Calculated properties

When La3GaOS5 (Pnma) is calculated with DD-r2SCANH with spin-orbit coupling, the calculated band gap is 2.4 eV. Experiment gives it a band gap of 2.3 eV (diffuse reflectance).
We ran r2SCAN+rVV10 on In2AsSe (P-3m1) and found that its formation energy is -0.5 eV per atom.